Simulation summary

At the DFT (PBEsol) level, ordered Sc0.5Al0.5N (space group P-4m2) ((001) in-plane biaxial strain of -2.4%, no out-of-plane cell relaxation) (remark: without LO-TO splitting) shows a top optical phonon of 700 cm-1.
According to DFT-LDA, D022 titanium trialuminide (space group I4/mmm) has a density of states within about 0.2 eV of the Fermi level of 0.435 states/eV per atom and a mean Fermi velocity of 4.586 10⁵ m/s.
According to MACE-MPA-0 (machine-learned potential), L10 TiGa (space group P4/mmm) has a bulk modulus of 122 GPa.
In experiments on ZrB2 (P6/mmm), the resistivity is 9.2 μΩ cm (298 K). According to DFT (PBEsol), AlB2-type zirconium diboride has a phonon-limited resistivity at 300 K of 5 μΩ cm.
At the r2SCAN meta-GGA level, cubic boron arsenide shows a hole mass (harmonic mean over directions) of 0.217 m_e.
According to DFT (PBEsol), Ti2In (space group I4/mmm) has a lowest optical phonon at the zone centre (negative if imaginary) of 121.8 cm⁻¹.
Measurements on RuSi (P213) find a band gap of 0.26 eV (electrical transport). According to r2SCAN meta-GGA, ruthenium monosilicide (space group P6_3/mmc) has a computed band gap of 0.0 eV.
According to HSE06@PBE, RbLaO2 (space group R-3m) (P = 7.5 GPa) has a computed smallest direct gap of 4.668 eV.
According to DFT (PBEsol), HfTi2N3 (space group P-3m1) has a volume of 10 Å³/atom.
Experiment gives KCl (Fm-3m) a = 6.29 Å (300 K) and a density of 1.99 g/cm³ (sylvine, cubic). According to DFT (PBEsol), rock-salt potassium chloride (space group Fm-3m) has a lattice constant a of 6.247 Å, a density of 2.031 g/cm³, a mean distance to the nearest neighbour of 3.123 Å and a mean distance from K to its 6 nearest neighbours of 3.123 Å.
According to B3LYP, ScInGaN3 (space group P3m1) has a computed smallest direct gap of 3.373 eV.
According to DFT (PBEsol), AuCu3-type YIn3 (remark: without LO-TO splitting) has a top optical phonon of 166 cm-1.